DFT results

rhombohedral MoTe₂ in R3m
functional: HSE06+D3
theoretical band gap Eg: 0.92 eV
experiment: MoTe2 (2H, P63/mmc): band gap 0.88 eV (300 K, infrared measurement at ambient conditions)

Cd4ZnS5 in R3m
functional: DD-RSH-CAM with spin-orbit coupling
theoretical band gap Eg: 2.75 eV

trigonal Al₂Mg₂SSe₄ in P-3m1
functional: rev-vdW-DF2
theoretical band gap Eg: 1.33 eV

cubic GeTe in Fm-3m
functional: HSE
theoretical band gap Eg: 0.42 eV
experiment: GeTe (R3m): optical gap 0.8 eV (crystalline, approximate absorption edge, probably Burstein-shifted above the true gap)

orthorhombic Ba₂InPrTe₅ in Cmc2₁, start: r²SCAN
functional: GW (G0W0@r2SCAN)
remark: 4f levels left out
theoretical band gap Eg: 1.68 eV

tetragonal AsBaFZn in P4/nmm
functional: DD-r2SCANH with spin-orbit coupling
theoretical band gap Eg: 1.21 eV

monoclinic LiO₂Y
functional: HSE
theoretical band gap Eg: 5.81 eV

Al3BN4 in Cm
functional: DD-r2SCANH
theoretical band gap Eg: 6.16 eV